PET-OMAD-S (machine-learned potential) gives Cs2CuBiBr6 (P4/mmm) a V/N of 33.7 Å3/atom.

PET-OMat-S (machine-learned potential) predicts that Co2NiIn (I4/mmm) has an elastic stiffness coefficient c44 of 66.39 GPa, a ν (Hill average) of 0.361, a polycrystalline P-wave velocity of 4.782 km/s, an isotropic aggregate VS of 2.228 km/s and a Debye temperature from elastic wave velocities of 316.7 K.

r²SCAN+rVV10 predicts that WVSiN (Pmm2) (remark: doubtful) has a mean density of states in a window of roughly ±0.2 eV centred on EF of 0.527 states/eV per atom and a Fermi-surface average of vF of 2.909 10⁵ m/s.

DFT-PBE gives alpha-Si3N4 (-0.5% biaxial strain in the (0001) plane) a lattice strain perpendicular to the (0001) planes of 0.276 %.

PET-OMat-S (machine-learned potential) gives Ga3As3N8 (Pm) a heat of formation of 0.27 eV/atom.

DFT (LDA) predicts that Cd2ZnSSe2 (I-4m2) has a me* of 0.06 m0.

DFT-PBEsol gives Ce2TeS (P4/mmm) (-0.5% biaxial strain in the (100) plane) a V/N of 26.3 Å3/atom.

DFT-PBE predicts that SbBa3 (Fm-3m) has a mean density of states in a window of roughly ±0.2 eV centred on EF of 1.515 states/eV per atom, a Fermi-surface average of vF of 3.217 10⁵ m/s, an elastic stiffness coefficient c11 of 7.55 GPa, an elastic stiffness coefficient c12 of 19.24 GPa and an elastic stiffness coefficient c44 of 7.53 GPa.

DFT-HSE06 gives MgMnSe2 (I4_1/amd) a calculated energy gap of 2.08 eV.

DFT-PBEsol gives Zn2SSe (R3m) (-1.2% uniaxial strain along [0001]) an a-axis lattice constant of 3.899 angstrom, a c of 18.84 angstrom, a density ρ of 4.857 g/cm³, an average nearest-neighbor distance of 2.344 angstrom, a shortest S nearest-neighbour distance of 2.307 angstrom and a largest S–ligand distance in the first coordination shell of 2.353 angstrom.

DFT-PBE predicts that NaHZnP2O7 (P-1) has a me* of 0.48 m0.

optB86b-vdW predicts that MgB2H8 (P4_2nm) (-1% biaxial strain in the (100) plane) has a me* of 0.61 m0.

SevenNet-l3i5 (machine-learned potential) predicts that HfGeZr2S8 (P-42m) has a VRH shear modulus G of 21.43 GPa, a VRH Young's modulus of 59.67 GPa, an elastic stiffness coefficient c11 of 139.0 GPa, an elastic stiffness coefficient c12 of 72.17 GPa, an elastic stiffness coefficient c13 of 70.66 GPa and an elastic stiffness coefficient c33 of 126.8 GPa.

DFT-r2SCAN predicts that hexagonal diamond Sn (P6_3/mmc) (-3% biaxial strain in the (11-20) plane) has a mean density of states in a window of roughly ±0.2 eV centred on EF of 0.034 states/eV per atom, an E_strain of 18.97 meV/atom and an average in-plane normal stress (+ tensile, − compressive) of -2.903 GPa.

MACE-MPA-0 (machine-learned potential) predicts that 24R-SiC (+1.5% biaxial strain in the (0001) plane) has a V/N of 10.8 Å3/atom. As measured, unstrained SiC (24-layer polytype, R3m) has a volume of 10.37 Å³/atom (diffraction).

DFT-PBE gives Er2Co7B3 (P6/mmm) a V/N of 11.5 Å3/atom.

DFT-PBE predicts that Y3In2AlN6 (P4mm) has a me* of 0.13 m0.

DFT-r2SCAN predicts that Ga2PAs (Pmn2_1) (+2% biaxial strain in the (001) plane, other dimensions held) has a wavenumber of the lowest-lying optical phonon at the Brillouin zone centre (negative if imaginary) of 81.35 cm^-1.

WC predicts that LiMg2 (P-62m) has a mean density of states in a window of roughly ±0.2 eV centred on EF of 0.418 states/eV per atom.

DFT (LDA) gives ZrTiS4 (P-4m2) (at 12 GPa) a volumetric change of -8.799 %.

DFT-PBEsol gives BiOBr (Pnma) (+0.75% biaxial strain in the (001) plane) a static relative permittivity of 25.8.

SevenNet-0 (machine-learned potential) predicts that CrPdOSe (Pm) (-0.8% uniaxial strain along [001]) (remark: doubtful: it relaxed to a cell whose proportions differ from the given one's by over 8%) has an E_strain of -0.301 meV/atom and a stress along the uniaxial loading direction (positive for tension) of 0.709 GPa.

DFT-PBE gives SnC (P63mc) (started as P63mc (form 2)) a density ρ of 6.602 g/cm³, an average nearest-neighbor distance of 2.201 angstrom, an a-axis lattice constant of 3.595 angstrom, a c of 17.63 angstrom and a minimum distance from Sn to any other atom of 2.200 angstrom.

DFT-PBEsol predicts that VNbO4 (Pmma) (spins ferromagnetic) has a V/N of 17.6 Å3/atom.

r²SCAN+D4 predicts that NaBr2F (P4/mmm) (at 1.5 GPa) has a V/N of 22.2 Å3/atom.

DFT-PBEsol gives Ni4SiGe3 (Cm) a shortest Si nearest-neighbour distance of 2.322 angstrom and a largest Si–ligand distance in the first coordination shell of 2.374 angstrom.

DFT-PBEsol gives a sheet of SnTiS2Se2 a mean density of states in a window of roughly ±0.2 eV centred on EF of 0.216 states/eV per atom.

DFT-PBE gives Ge7C (P3m1) a V/N of 21.0 Å3/atom.

DFT-PBE predicts that ScInGa2O6 (R3) (+1% biaxial strain in the (0001) plane) has an E_strain of 2.353 meV/atom and an average in-plane normal stress (+ tensile, − compressive) of 3.564 GPa.

revTPSS predicts that rock-salt LuTe (Fm-3m) has a V/N of 26.8 Å3/atom. In the lab, it shows a volume of 26.48 Å³/atom (diffraction).

AM05 predicts that Pb2ZrNbO6 (P4mm) has a mean density of states in a window of roughly ±0.2 eV centred on EF of 0.278 states/eV per atom.

SevenNet-l3i5 (machine-learned potential) gives MnFe6Pt2Pd (P4mm) (-0.5% uniaxial strain along [001]) (remark: doubtful: it relaxed to a cell whose proportions differ from the given one's by over 8%) an E_strain of 0.020 meV/atom and a stress along the uniaxial loading direction (positive for tension) of -0.123 GPa.